Calculated properties

| Compound | Space group | Case | Theory | Remark | Computed maximum gap around the Fermi energy [eV] | Computed HOMO-LUMO gap [eV] | experiment |
|---|---|---|---|---|---|---|---|
| YSc3In2N6 | P3m1 | - | DSH | - | 1.781 | 1.781 | - |
| MgAg2GeS4 | I-4 | lead at the germanium position, 1/5 substitution | DSH+SOC | - | 2.338 | 2.338 | - |
| yttrium orthoscandate | R-3 | neutral interstitial scandium, 40-atom supercell | HSE06 | - | 4.872 | 0.000 | YScO3 (phase not stated): band gap 5.8 eV (film, co-sputtered on Ge) |
| triclinic niobium trisulphide | - | - | GFN1-xTB (tight binding) | doubtful | 0.399 | 0.399 | band gap 1.0 eV (photoconduction edge) |